Computed values

- HfTa2TiO8 (space group Pm, No. 6), at 8 GPa: DFT-r2SCAN length of lattice vector a 4.740 Å, b lattice parameter 3.033 Å, unit-cell edge length c 9.475 Å, ρ 8.730 g/cm3, ⟨d_NN⟩ 1.977 Å
- AgAsBr4 (space group P2/m, No. 10), at 1 GPa: DFT (LDA) length of lattice vector a 6.097 Å, b lattice parameter 3.824 Å, unit-cell edge length c 6.566 Å, ρ 5.455 g/cm3, ⟨d_NN⟩ 2.633 Å, average of the 6 shortest interatomic distances from the As site 2.639 Å
- cubic BaTiO3 (space group Pm-3m, No. 221), at 4 GPa, started as Pm-3m: DFT-r2SCAN cell volume per atom 12.5 Å^3/atom [experiment: BaTiO3 (Pm-3m) at ambient pressure: volume 12.87 Å³/atom (diffraction)]
- LuB3O6 (space group C2): DFT-PBE (remark: without LO-TO splitting) highest-frequency Γ mode without LO–TO splitting 1473 cm⁻¹
- ordered AlP0.5As0.5 (space group P-4m2, No. 115): DFT-PBEsol cell volume per atom 21.7 Å^3/atom
- FePtNi6 (space group Pmm2, No. 25), +2% biaxial strain in the (010) plane, other dimensions held: EAM (force field) E(ε) − E(0) 10.51 meV/atom, direction-averaged in-plane stress σ_ip (positive for tension) 7.193 GPa
- HfSSe, sheet: DFT-PBEsol conduction band minimum below the vacuum level 5.09 eV
- Mg2SnSiN4 (space group I-4), +4.5% biaxial strain in the (001) plane: DFT-PBEsol cell volume per atom 12.4 Å^3/atom
- ZrSiO4 (space group Fmmm, No. 69): MACE-MPA-0 (machine-learned potential) cell volume per atom 24.4 Å^3/atom [experiment: ZrSiO4 (I41/amd): volume 10.90 Å³/atom (diffraction)]
- PbCdSe2 (space group Cm, No. 8): DFT (LDA) (remark: doubtful: the gap is so narrow that the bands may be crossed or inverted) calculated band gap 0.10 eV
- Sc3TiO6 (space group P-62m, No. 189), on the lattice of Y3TiO6: HSEsol net magnetization 0.06 μ_B/atom
- Ba3SrZr2O8 (space group Amm2, No. 38): MACE-MPA-0 (machine-learned potential) ΔH_f -3.19 eV per atom